{"compound": "Ga1 La2 Zn1", "space_group": "Pmm2, no. 25", "method": "r²SCAN", "mean density of states in a window of roughly ±0.2 eV centred on EF [states/eV per atom]": 0.753, "⟨vF⟩ [10⁵ m/s]": 2.854, "free-carrier plasma energy averaged over all directions [eV]": 2.773, "direction-averaged resistivity scaling figure of merit (ρ0λ) [10⁻¹⁶ Ω m²]": 20.86}
{"compound": "Ir1 O4 Rb4", "space_group": "C2/m, no. 12", "method": "SCAN0", "net magnetization [μ_B/atom]": 0.3}
{"compound": "TlCu3S2", "space_group": "C2/m", "method": "r2SCAN0", "calculated energy band gap [eV]": 2.0}
{"compound": "Pb1 Sr2", "space_group": "Fm-3m, no. 225", "method": "r²SCAN", "volumetric mass density [g/cm^3]": 4.851, "average nearest-neighbor distance [Å]": 3.490, "unit cell dimension a [Å]": 8.060, "mean bond length between the Pb site and its 8 nearest neighbours [Å]": 3.490}
{"compound": "Li2 Mg2 P4 Sr3", "space_group": "P-3m1, no. 164", "method": "HSE06", "bulk modulus K [GPa]": 52}
{"compound": "Si5 Sn1", "space_group": "I-4m2, no. 119", "method": "TASK", "harmonic mean of the directional hole effective masses [m0]": 0.180}
{"compound": "ordered Zr0.5Ti0.5Se2", "space_group": "P2/m, no. 10", "system": "-1.5% biaxial strain in the (100) plane", "experiment": "unstrained Zr0.5Ti0.5Se2 (P2/m): volume = 23.13 Å³/atom (diffraction)", "method": "vdW-DF2", "cell volume per atom [A^3/atom]": 26}
{"compound": "Na3TaSe4", "space_group": "I-42m", "method": "r²SCAN", "volumetric mass density [g/cm^3]": 3.660, "average nearest-neighbor distance [Å]": 2.584, "unit cell dimension a [Å]": 6.458, "mean bond length between the Ta site and its 4 nearest neighbours [Å]": 2.399}
{"compound": "SrCaSn4Se6", "space_group": "C2/m", "method": "rMS-RPBEl", "heat of formation [eV atom⁻¹]": -0.9}
{"compound": "VMo", "space_group": "Cmmm", "method": "LAK", "heat of formation [eV atom⁻¹]": -0.1}
{"compound": "Ba8Cu3Au", "space_group": "C2/m", "method": "PBEsol", "mean density of states in a window of roughly ±0.4 eV centred on EF [states/eV per atom]": 0.922, "maximum zone-centre phonon frequency ω_max of the modelled cell [cm^-1]": 102.4, "mixing energy relative to Ba2Cu and Ba2Au in the I4/mmm structure [meV/atom]": 0.441}
{"compound": "Rb2CaZnF6", "space_group": "Fm-3m", "method": "PBEsol", "remark": "without LO-TO splitting", "highest optical phonon frequency at Γ [cm^-1]": 487}
{"compound": "In2GaAlP4", "space_group": "P3m1", "system": "at 4 GPa", "method": "PET-MAD-S 1.6 (machine-learned potential)", "remark": "without LO-TO splitting", "highest optical phonon frequency at Γ [cm^-1]": 464}
{"compound": "HfTiNi2W2", "space_group": "Imm2", "method": "TASK", "calculated energy band gap [eV]": 0.0}
{"compound": "Ti3RuCN3", "space_group": "R3m", "method": "PBEsol", "remark": "doubtful: the cell is unstable against strain in DFT", "C11 [GPa]": 411.5, "C12 [GPa]": 204.3, "C13 [GPa]": 167.7, "C33 [GPa]": 373.2, "C44 [GPa]": -32.20}
{"compound": "Ag1 Li1 O1", "space_group": "F-43m, no. 216", "method": "MS-PBEl", "calculated energy band gap [eV]": 0.0}